Computed values

GaSb (space group I4/mmm, tetragonal) was studied in r2SCAN, where its formation energy equals 0.08 eV/atom. Experimentally, GaSb (F-43m) has a formation enthalpy of -41.9 kJ/mol, or -0.217 eV per atom.